Ga₄Al₂P₃As₃ (space group P3m1), -1% strain applied along the [112̄0] axis; PET-OMat-S+D3(BJ) (machine-learned potential); V/N 21.4 Å³/atom
Co₆Zn₂BN (space group P4/mmm); DFT-PBE; electronic DOS in a window of about ±0.2 eV centered on the Fermi energy 0.916 states/eV per atom; near-EF spin polarization -32.59 %
Rb₂PbSnIBr₅ (space group Pmmm); DFT-PBEsol; theoretical Eg^dir 0.583 eV
platinum (space group Fm3̄m); DFT (LDA); bulk modulus K 312 GPa; vs expt.: bulk modulus = 282.7 GPa (fcc, 298 K, derived from single-crystal elastic constants)
GePN3 (space group Amm2); PBE+D3(BJ) (remark: doubtful); mean electronic dielectric constant ε∞ 4.826; n_avg (long-wavelength limit, mean over directions) 2.197
Mo₂PtAg (space group Pmm2), +2% strain applied along the [001] axis; DFT-PBE; first-shell Pt bond distance (max.) 2.985 Å; average transverse strain -0.482 %
Cd₃HgS₂Se₂ (space group Pmm2); PET-OMat-S (machine-learned potential); wavenumber of the lowest-lying optical phonon at the Brillouin zone centre (negative if imaginary) 28.32 cm⁻¹
AlIn₃SbN₃ (space group R3m); MACE-MPA-0 (machine-learned potential); wavenumber of the lowest-lying optical phonon at the Brillouin zone centre (negative if imaginary) 79.00 cm⁻¹
cesium tin(IV) iodide (space group Fm3̄m), -1% strain applied along the [001] axis; PBE+D3(BJ) (remark: without LO-TO splitting); highest optical phonon frequency at Γ 151 cm⁻¹
CuBiOTe (space group P4/nmm), -0.5% biaxial strain in the (001) plane; DFT (r2SCAN); strain along the (001) plane normal 0.537 %
YMn₃Nb₃Ge₆ (space group P6mm), +1.6% (0001) biaxial strain; MACE-MPA-0 (machine-learned potential); E_strain 6.549 meV atom⁻¹; average of the two in-plane principal stresses (tension taken as positive) 3.683 GPa
AgLaO₂ (space group R3̄m), cell parameters taken from KLaO₂; DFT (LDA); average distance from each atom to its closest neighbor 2.522 Å; average distance from the Ag site to its 6 nearest neighbors 2.790 Å
InGa₂AlP₄ (space group Pm); GFN1-xTB (tight binding); V/N 22.9 Å³/atom
SnGeSb₄Te₈ (space group Cm); PET-OMat-S+D3(BJ) (machine-learned potential); V/N 32.4 Å³/atom
K₂MgPbO₄ (space group F4̄3m); MACE-MPA-0 (machine-learned potential); wavenumber of the lowest-lying optical phonon at the Brillouin zone centre (negative if imaginary) -167.2 cm⁻¹
Cd2ZnSSe2 (space group I-4m2); Stillinger-Weber (force field); V/N 25.0 Å³/atom
GeZnO2 (space group R-3m); DFT-PBE; theoretical Eg^dir 0.782 eV
Pd₂Ni₆GeSi₇ (space group Pm); DFT-PBEsol; V/N 12.7 Å³/atom
rhombohedral lithium niobate (space group R3c), uniaxially strained by -3% along [11̄00], zero transverse strain; DFT (LDA); hole effective mass mh* harmonically averaged over directions 1.811 m₀
BaZrO₂Se (space group P4/mmm); DFT (r2SCAN); wavenumber of the lowest-lying optical phonon at the Brillouin zone centre (negative if imaginary) -158.6 cm⁻¹
Zr₃MoN₄ (space group Cmmm), +0.75% strain applied along the [010] axis; DFT-PBEsol; V/N 11.3 Å³/atom
AuGaCl₄ (space group Cmmm); DFT (LDA); wavenumber of the lowest-lying optical phonon at the Brillouin zone centre (negative if imaginary) -62.33 cm⁻¹
C15 LaPt₂; PET-OMat-S (machine-learned potential); V/N 20.2 Å³/atom; vs expt.: volume = 19.58 Å³/atom (diffraction)
La₃CeO₄ (space group Amm2), under an applied pressure of 15 GPa; DFT-PBE; Fermi-level density of states 0.219 states/eV per atom; near-EF spin polarization 67.83 %; highest spin magnetic moment among all atomic sites 0.852 Bohr magnetons
Pt₃NiGe₂Si₂ (space group Pm), +1% (100) biaxial strain; DFT-PBEsol; V/N 15.0 Å³/atom
W₄S₃Se₄Te (space group P3m1); PET-OMAD-S (machine-learned potential) (remark: doubtful: it includes the strain energy of another functional's geometry); formation enthalpy -0.61 eV/atom
YSc₄AlN₆ (space group P4mm), +2% (001) biaxial strain; MACE-MPA-0 (machine-learned potential); V/N 12.1 Å³/atom
zinc-blende ZnS (space group F-43m), -2.4% biaxial strain in the (001) plane; Stillinger-Weber (force field); V/N 19.4 Å³/atom; vs expt.: unstrained ZnS (F-43m): volume = 19.78 Å³/atom (diffraction)
Sr2Co2O5 (space group P4/mmm), spins alternating (100) planes; DFT-PBE; V/N 12.7 Å³/atom; vs expt.: Sr2Co2O5 (Ima2): volume = 13.36 Å³/atom (diffraction)
Ba₂LaPO₆ (space group Fm3̄m); DFT (r2SCAN) (remark: doubtful: it includes the strain energy of another functional's geometry); formation enthalpy -2.99 eV/atom
Mg2TiSiO6 (space group R3), -0.8% biaxial strain in the (10-10) plane; mBJ; theoretical band gap Eg 4.63 eV
langasite-type Ba₃Ga₃Si₂NbO₁₄; HSE06@PBE; theoretical band gap Eg 5.58 eV